First-principles data

Q: What does LDA give for orthorhombic InYTe2 (Amm2)?
A: The atomic volume is 27.0 Å³/atom.

Task: estimate the PET-MAD-S 1.6 (machine-learned potential) result for cubic ZnCuAgSc (F-43m).
Answer: atomic volume 16.0 Å³/atom

Task: estimate the SOGGA result for tetragonal silver thiogallate.
Answer: atomic volume 20.7 Å³/atom
Experiment gives AgGaS2 (I-42d) a volume of 21.15 Å³/atom (diffraction).

Q: What does HSE06 give for β-mercury sulfide (F-43m)?
A: The atomic volume is 26.0 Å³/atom.
In experiments on it, the volume is 25.05 Å³/atom (diffraction).

Task: estimate the PET-OMat-S (machine-learned potential) result for B1 aluminum nitride (under biaxial strain of +0.5% in the (001) plane).
Answer: atomic volume 8.5 Å³/atom
As measured, unstrained AlN (P63mc) has a volume of 10.43 Å³/atom (diffraction).

Q: What does PBEsol give for orthorhombic La5Si (Cmmm)?
A: The atomic volume is 29.5 Å³/atom.

Q: What does PET-OMat-S+D3(BJ) (machine-learned potential) give for Cd4ZnS3Se2 (Imm2)?
A: The atomic volume is 25.2 Å³/atom.

Task: estimate the rVV10 result for tetragonal ordered Ga0.5Al0.5N (P4/nmm) (2 GPa).
Answer: atomic volume 9.2 Å³/atom

Q: What does LDA give for orthorhombic HfPSe (Immm)?
A: The atomic volume is 17.9 Å³/atom.

Task: estimate the vdW-DF3-opt1 result for coesite (silica) (C2/c).
Answer: atomic volume 11.5 Å³/atom
In the lab, it shows a volume of 11.38 Å³/atom (diffraction).

Task: estimate the HSE06 result for monoclinic HfSn2GeN4 (Cm).
Answer: atomic volume 15.3 Å³/atom

Q: What does PBEsol give for hexagonal PdZr6Si2 (P-62m)?
A: The atomic volume is 19.4 Å³/atom.